{"compound": "monoclinic ordered GeS₀.₅Se₀.₅", "space_group": "No. 8", "system": "(0 1 0) face, d_slab = 5.8 Å", "method": "GGA-PBEsol", "conduction band minimum below the vacuum level [eV]": 4.2}
{"compound": "TaNb2P3", "space_group": "Cc", "system": "(010) surface, 14.1 Å film", "method": "GGA-PBEsol", "WF [eV]": 4.1}
{"compound": "orthorhombic ordered HfAsBr₀.₅I₀.₅", "space_group": "No. 25", "system": "two-dimensional (2D) nanosheet, 1-layer slab", "method": "PBE+D3(BJ)", "remark": "doubtful", "WF [eV]": 5.0}
{"compound": "cubic ZrPtGe", "space_group": "No. 216", "system": "(1 1 0) face, d_slab = 6.5 Å", "method": "GGA-PBEsol", "WF [eV]": 4.1}
{"compound": "orthorhombic Sc₂Pt", "space_group": "No. 62", "system": "(0 0 1) face, d_slab = 12.4 Å", "method": "GGA-PBE", "WF [eV]": 3.1}
{"compound": "InGa5N6", "space_group": "R3", "system": "neutral N vacancy (site 3 of 4), 24-atom cell, from the pure elements", "method": "MACE-MPA-0 (machine-learned potential)", "E_form [eV]": 2.6}
{"compound": "rhombohedral LuScSbBi", "space_group": "No. 160", "system": "(112̄0) face, d_slab = 4.3 Å", "method": "GGA-PBE", "conduction band minimum below the vacuum level [eV]": 3.9}
{"compound": "rhombohedral ScAlAs₂", "space_group": "No. 166", "method": "MACE-MPA-0 (machine-learned potential)", "elastic constant C44 [GPa]": 38.28, "Poisson's ratio from the Hill-averaged bulk and shear moduli": 0.285}
{"compound": "orthorhombic Ge₅Si", "space_group": "No. 44", "system": "(0 1 0) face, 12.0 Å slab, dangling bonds saturated with H", "method": "GGA-PBEsol", "ionization potential (IP) [eV]": 4.4}
{"compound": "monoclinic ordered Ta₀.₅Nb₀.₅S₂", "space_group": "No. 10", "system": "two-dimensional (2D) nanosheet, 1-layer slab", "method": "PBE+D3(BJ)", "cleavage energy Ecl [J m⁻²]": 0.6}
{"compound": "ScSe", "space_group": "I4/mmm", "system": "I substituting for Se, under -1.6% of biaxial strain in the (001) plane, 1 in 16", "method": "PET-OMat-S (machine-learned potential)", "substitutional energy [eV]": 2.6}
{"compound": "trigonal Sr₂CaHg₃", "space_group": "No. 164", "method": "MACE-MPA-0 (machine-learned potential)", "ΔHf [eV/atom]": -0.5}
{"compound": "tetragonal YB₄", "space_group": "No. 127", "system": "(1 0 0) face, d_slab = 10.5 Å", "experimental value": "bulk YB4 (tetragonal, P4/mbm): band gap = 0 eV (a metal, no gap)", "method": "r2SCAN meta-GGA", "calculated E_gap [eV]": 0.0}
{"compound": "rhombohedral ordered Ba₀.₅Ca₀.₅F₂", "space_group": "No. 166", "method": "GGA-PBEsol", "volume [Å³ per atom]": 16}
{"compound": "alpha-SnSe", "space_group": "No. 62", "system": "two-dimensional (2D) nanosheet, 3 monolayers", "experimental value": "SnSe (orthorhombic (GeS-type, Pnma)): electron affinity = 4.03 eV ((100) face, photoemission plus optical absorption)", "method": "RPBE+SOC", "conduction band minimum below the vacuum level [eV]": 3.5}
{"compound": "tetragonal PtPdSi", "space_group": "No. 119", "system": "neutral palladium vacancy defect, pure-element reservoirs, 24-atom supercell", "method": "WC", "remark": "doubtful: it includes the strain energy of another functional's geometry", "E_form [eV]": 1.7}
{"compound": "WAs2", "space_group": "C2/m", "system": "(100) surface, 7.9 Å film", "method": "GGA-PBEsol", "density of states N(E) averaged over approximately EF ± 0.2 eV [states/eV per atom]": 0.638}
{"compound": "orthorhombic AlInGaPSb₂", "space_group": "No. 20", "system": "(1 1 0) face, d_slab = 17.2 Å", "method": "PBE0@PBE", "calculated minimum direct band gap [eV]": 1.941}
{"compound": "Zr2Ni2In", "space_group": "P4/mbm", "system": "(100) surface, 3.6 Å film", "method": "GGA-PBEsol", "density of states N(E) averaged over approximately EF ± 0.2 eV [states/eV per atom]": 1.194}
{"compound": "rhombohedral B₁₂AsP", "space_group": "No. 160", "system": "boron-site carbon (site 1 of 4), 1 out of 48", "method": "DFT-LDA", "remark": "doubtful: it includes the strain energy of another functional's geometry", "substitutional energy [eV]": 3.0}
{"compound": "Sb2SeTe2", "space_group": "R3m", "experimental value": "Sb2SeTe2 (alloy, R-3m): band gap = 0.38 eV (4.2 K, infrared transmission)", "method": "r2SCAN+D3(BJ)", "calculated largest gap near EF [eV]": 0.249, "calculated energy of the lowest unoccupied state relative to the highest occupied state [eV]": 0.249}
{"compound": "monoclinic ordered Ge₀.₅Si₂.₅N₄", "space_group": "No. 6", "system": "neutral nitrogen vacancy defect (site 5 of 8), 28 atoms per supercell", "method": "r2SCAN meta-GGA", "average nearest-neighbor outward relaxation at the defect site [Å]": -0.128, "greatest distance moved by any host atom [Å]": 0.368}
{"compound": "C15b MgCu₄Sn", "system": "magnesium-site titanium, 1 out of 4", "method": "GGA-PBE", "density of states N(E) averaged over approximately EF ± 0.4 eV [states/eV per atom]": 0.312, "spin polarization around the Fermi energy [%]": 26.72}
{"compound": "tetragonal Fe₂CoNi₂", "space_group": "No. 139", "method": "MACE-MPA-0 (machine-learned potential)", "volume [Å³ per atom]": 11}
{"compound": "rhombohedral ordered GaP₀.₅As₀.₂₅Sb₀.₂₅", "space_group": "No. 160", "system": "(112̄0) face, d_slab = 10.2 Å", "method": "HSEsol", "ionization potential (IP) [eV]": 5.2}
{"compound": "orthorhombic HfO₂", "space_group": "No. 29", "system": "oxygen-site nitrogen (3-fold site), N doping level: 6.25%", "method": "GGA-PBEsol", "net spin magnetization integrated over the cell [μB]": 1, "largest single-site spin moment (m_max) [μB]": 0.495}
{"compound": "orthorhombic ordered In₀.₅Al₀.₅P", "space_group": "No. 26", "method": "PET-OMat-S+D3(BJ) (machine-learned potential)", "volume [Å³ per atom]": 23}
{"compound": "trigonal ordered SnS₁.₅Se₀.₅", "space_group": "No. 156", "system": "(0001) biaxial strain, ε∥ = -1%", "method": "LDA (VWN)", "calculated largest gap near EF [eV]": 0.574, "calculated energy of the lowest unoccupied state relative to the highest occupied state [eV]": 0.574}
{"compound": "orthorhombic EuAg₄Au", "space_group": "No. 65", "method": "MACE-MPA-0 (machine-learned potential)", "compression modulus [GPa]": 65}
{"compound": "rhombohedral GaSb", "space_group": "No. 160", "system": "gallium-site mercury, doped at 1 in 16, biaxially strained by -1.5% in the (111) plane", "method": "PET-OMat-S (machine-learned potential)", "substitutional energy [eV]": 0.7}
{"compound": "hexagonal CsLiSO₄", "space_group": "No. 173", "method": "GGA-PBEsol", "calculated largest gap near EF [eV]": 5.351, "calculated energy of the lowest unoccupied state relative to the highest occupied state [eV]": 5.351}
{"compound": "trigonal Co₂Pd", "space_group": "No. 164", "system": "(112̄0) face, d_slab = 5.3 Å", "method": "GGA-PBE", "WF [eV]": 4.4}